Computed values

At the vdW-DF-cx level, γ′-tetracobalt nitride (remark: without LO-TO splitting) shows a top optical phonon of 656 cm-1.
At the DFT-LDA level, Br2HK (P6_3/mmc) shows a mean electronic relative permittivity of 2.414, a long-wavelength refractive index (mean over directions) of 1.554 and a birefringence (extraordinary less ordinary index) of 0.265.
At the DFT (PBEsol) level, Cl6SnZn (R-3) shows an elastic Debye temperature of 260.6 K.
According to HSEsol, Mn2AlGe (I4mm) (+1% uniaxial strain along [110]) has a mean Fermi velocity of 3.736 10⁵ m/s, an energy relative to the unstrained cell of 1.240 meV/atom and a uniaxial stress, positive in tension of 3.126 GPa.
According to HSE03, L12 Rh3Ti has a lowest optical phonon at the zone centre (negative if imaginary) of 171.7 cm⁻¹.
At the DFT (PBEsol) level, CoPdRuW (Pmmm) shows a volume of 13.3 Å³/atom.
According to MACE-MPA-0 (machine-learned potential), PdSnZr (P6_3mc) has a bulk modulus of 101 GPa.
According to DFT (r2SCAN), Au8NbTa (Cmmm) has a mean distance from Nb to its 12 nearest neighbours of 2.884 Å.
According to DFT (PBEsol), B4Co2LaRu2Y (C222) (-0.75% uniaxial deformation along [100]) has a volume of 13.5 Å³/atom.
According to hybrid DFT (HSE06), F4LiRh (Cmmm) has a lowest optical phonon at the zone centre (negative if imaginary) of 70.76 cm⁻¹.
According to rVV10, HfSTe (P-3m1) has a density of states within about 0.2 eV of the Fermi level of 0.313 states/eV per atom.
At the r²SCAN+D3(BJ)-ATM level, InZn (I4_1/amd) (constrained to the InSn lattice) shows a density of states within about 0.2 eV of the Fermi level of 0.445 states/eV per atom and a mean Fermi velocity of 13.19 10⁵ m/s.
At the hybrid DFT (HSE06) level, AgAl4 (R-3m) (constrained to the CoAl4 lattice) shows a calculated band gap of 0.00 eV.
According to hybrid DFT (HSE06), In2MgO6Sn (R3) (+0.5% uniaxial deformation along [1-100]) has a calculated band gap of 3.44 eV.
At the M05-2X level, AgIn5Se8 (P-42m) shows a calculated smallest direct gap of 3.700 eV. In experiments on AgIn5Se8 (P-42m), the band gap is 1.1 eV (polycrystal, UV-vis absorption edge).
According to MACE-MPA-0 (machine-learned potential), iron(II) telluride (FeTe) (P6_3/mmc) (remark: without LO-TO splitting) has a top optical phonon of 204 cm-1.